First-principles data

Formula & Symmetry & Case & Method & Remark & Result & measured \\
\hline
trigonal Mg$_3$Zn$_3$S$_2$Se$_4$ & P3m1, trigonal & - & DFT (PBEsol) & - & conduction-band effective mass 0.15 m_e & - \\
monoclinic Li$_2$In$_2$SiS$_6$ & Cc, monoclinic & - & HSE06 hybrid DFT & - & theoretical band gap 3.3 eV & band gap 3.61 eV \\
Pt2FePd & Imm2 & on the lattice of Pt2FeCo & HSE06 hybrid DFT & - & theoretical band gap 0.0 eV & - \\
trigonal GeTeSe & P$\bar{3}$m1, trigonal & - & r2SCAN+rVV10 & - & V/N 26 Å3/atom & - \\
tetragonal Al$_5$Pt$_4$Mn & P4/mmm, tetragonal & - & r2SCAN meta-GGA & - & electronic density of states near the Fermi level (within about 0.2 eV) 0.455 states/eV per atom; spin polarization ratio near the Fermi energy 4.45 %; largest single-site spin moment (m$_{max}$) 2.706 μB & - \\
A15 triniobium aluminide & Pm$\bar{3}$n, cubic & -0.5% uniaxial strain along [001] & r2SCAN meta-GGA & - & crystal density 7.283 g cm⁻³; mean nearest-neighbour distance 2.649 Å; minimum first-shell distance around Al 2.897 Å; longest Al bond length in the first coordination shell 2.902 Å; avg. transverse strain ε$_T$ 0.273 % & unstrained Nb3Al (Pm-3n): density 7.29 g/cm³ \\
orthorhombic VFe$_2$Pd$_6$ & Fmmm, orthorhombic & - & DFT (PBEsol) & doubtful & magnetic moment per atom 0.6 μB per atom & - \\
rhombohedral NbB$_2$ (niobium diboride) & R$\bar{3}$m, rhombohedral & - & OFR2 & doubtful: it includes the strain energy of another functional's geometry & heat of formation -0.7 eV per atom & NbB2 (P6/mmm): formation enthalpy -59 kcal/mol (298 K) \\
tetragonal InAl$_4$PSb$_4$ & I$\bar{4}$, tetragonal & at 1 GPa & r2SCAN+rVV10 & - & V/N 28 Å3/atom & - \\
CsRbK2Ca4P4 & I4mm & - & SevenNet-l3i5 (machine-learned potential) & without LO-TO splitting & highest-frequency Γ mode without LO–TO splitting 252 cm-1 & - \\
rhombohedral TaMoS$_2$Te$_2$ & R3m, rhombohedral & - & rev-vdW-DF2 & - & heat of formation -0.6 eV per atom & - \\
hexagonal caesium nickel fluoride & P6$_3$/mmc, hexagonal & spins alternating (0001) planes & HSE06 hybrid DFT & - & magnetic moment per atom 0.0 μB per atom & CsNiF3 (phase not stated): saturation moment per atom 0.12 μB (4.2 K, not the form ordering near 2.7 K) \\
Co3PtCu2 & Amm2 & - & MACE-MPA-0 (machine-learned potential) & - & lowest optical phonon frequency at Γ (imaginary shown as negative) 105.1 cm-1 & - \\
orthorhombic NaSbO$_3$ (sodium metaantimonate) & Cmcm, orthorhombic & +1% uniaxial strain along [010] & SevenNet-l3i5 (machine-learned potential) & - & strain energy per atom 0.844 meV per atom; longitudinal stress in uniaxial tension (+) or compression (−) 2.244 GPa & - \\
monoclinic Mg$_3$SnGe$_5$P$_6$ & Cm, monoclinic & - & PET-OMat-S (machine-learned potential) & - & arithmetic mean of the Voigt and Reuss shear moduli 29.13 GPa; Young's modulus E in the Hill approximation 72.39 GPa; Poisson's ratio (Hill) 0.243; aggregate compressional wave velocity V$_P$ 4.556 km s⁻¹; transverse sound velocity v$_t$ of the polycrystalline aggregate 2.656 km s⁻¹; θ$_D$ from elastic constants 323.9 K & - \\
tetragonal La$_2$RhIn$_4$Si$_2$ & I4/mmm, tetragonal & - & MACE-MPA-0 (machine-learned potential) & - & V/N 24 Å3/atom & - \\
tetragonal Ti$_4$NbMoNi$_2$ & P4/mmm, tetragonal & - & SevenNet-l3i5 (machine-learned potential) & - & lowest optical phonon frequency at Γ (imaginary shown as negative) 66.54 cm-1 & - \\
orthorhombic V$_2$Ni$_3$ & Cmcm, orthorhombic & - & r2SCAN meta-GGA & - & V/N 11 Å3/atom & - \\
β-bismuth sesquioxide & - & -0.5% uniaxial strain along [110] & HSE06 hybrid DFT & - & V/N 18 Å3/atom & unstrained Bi2O3 (P-421c): volume 16.88 Å³/atom (diffraction) \\
In2BiTe & P4/mmm & - & DFT (PBEsol) & - & heat of formation -0.1 eV per atom & - \\
monoclinic CoGeF$_4$ & C2/c, monoclinic & - & PBE0 & - & magnetic moment per atom 0.5 μB per atom & - \\
triclinic C$_{23}$H$_{11}$F$_5$Se$_2$S$_2$ & P$\bar{1}$, triclinic & - & PBEsol+D3 & - & heat of formation -0.1 eV per atom & - \\
SrMgAg2Ga2 & P-3m1 & - & PET-OMat-S (machine-learned potential) & without LO-TO splitting & highest-frequency Γ mode without LO–TO splitting 201 cm-1 & - \\
tetragonal Nb$_5$MoSn$_2$ & P$\bar{4}$m2, tetragonal & - & DFT (PBEsol) & - & V/N 18 Å3/atom & - \\